- Sb₂Se₃Y₄ [P4̄3m, cubic]: PBEsol V/N 34.8 Å^3/atom
- scandium aluminum nitride ScAlN₂ [P3m1, trigonal], at 20 GPa: r2SCAN V/N 10.7 Å^3/atom
- Ge₃Pd₄Si [Pm, monoclinic]: r2SCAN V/N 15.8 Å^3/atom
- hafnium carbide Hf₃C₂ [P6₃/mmc, hexagonal]: MACE-MPA-0 (machine-learned potential) V/N 15.2 Å^3/atom
- barium zirconium titanium oxide Ba₃ZrTi₂O₉ [Pmm2, orthorhombic]: PBE V/N 14.0 Å^3/atom
- Pb₄SeSnTe₄ [R3m, rhombohedral]: PET-OMAD-S (machine-learned potential) V/N 31.9 Å^3/atom
- I₅Mg₄P [P6̄2m, hexagonal]: WC V/N 34.3 Å^3/atom
- tantalum niobium selenide TaNbSe₅ [Cmcm, orthorhombic], at 3 GPa: r2SCAN V/N 36.8 Å^3/atom
- La₄O₃S₃ [P2/m, monoclinic]: PBEsol V/N 21.1 Å^3/atom
- GeHf₅N₈ [I4̄, tetragonal], -1.5% biaxial strain in the (001) plane: PET-OMat-S (machine-learned potential) V/N 14.8 Å^3/atom
- cadmium mercury telluride CdHgTe₂ [P6̄m2, hexagonal], at 1 GPa: PET-OMAD-S (machine-learned potential) V/N 32.1 Å^3/atom
- Mn-Co-Pt compound MnCo₆Pt [P4/mmm, tetragonal]: PBEsol (remark: doubtful) V/N 11.0 Å^3/atom
- TiW [R-3m]: PET-OMat-S (machine-learned potential) V/N 16.6 Å^3/atom
- yttrium scandium nitride YSc₂N₃ [I4/mmm, tetragonal], -1.5% biaxial strain in the (110) plane: AM05 V/N 12.1 Å^3/atom
- NiP₄Si₃ [I4̄2m, tetragonal], -0.75% biaxial strain in the (110) plane: SevenNet-l3i5+D3(BJ) (machine-learned potential) V/N 17.0 Å^3/atom; vs experiment: unstrained NiP4Si3 (I-42m): volume 17.22 Å³/atom (diffraction)
- molybdenum iron boride MoFeB₂ [Pmc2₁, orthorhombic], -1% biaxial strain in the (100) plane: SevenNet-l3i5 (machine-learned potential) V/N 9.3 Å^3/atom
- Pt₄SSe₄Te₃ [Cm, monoclinic]: r2SCAN+D3(BJ) V/N 22.2 Å^3/atom
- Pb₄SSeTe₂ [C2/m, monoclinic], +1.5% uniaxial strain along [100]: GFN1-xTB (tight binding) V/N 27.1 Å^3/atom
- GePdPtSi [P2₁/m, monoclinic], +1% biaxial strain in the (001) plane: PET-OMat-S (machine-learned potential) V/N 16.2 Å^3/atom
- Ti-Ni-Cu-Al compound TiNiCu₂Al₈ [P422, tetragonal]: SevenNet-0 (machine-learned potential) (remark: doubtful: it relaxed to a cell whose proportions differ from the given one's by over 8%) V/N 15.4 Å^3/atom
- GeNi₂Si [Pmn2₁, orthorhombic], -2% biaxial strain in the (001) plane: PET-OMat-S (machine-learned potential) V/N 12.7 Å^3/atom
- BInN₂ [P3̄m1, trigonal]: rVV10 V/N 13.9 Å^3/atom
- cesium rubidium platinum iodide CsRbPtI₆ [F4̄3m, cubic], -2.4% biaxial strain in the (111) plane: PBEsol V/N 37.8 Å^3/atom
- molybdenum chromium aluminum carbide MoCrAlC [P6₃mc, hexagonal]: r2SCAN V/N 12.1 Å^3/atom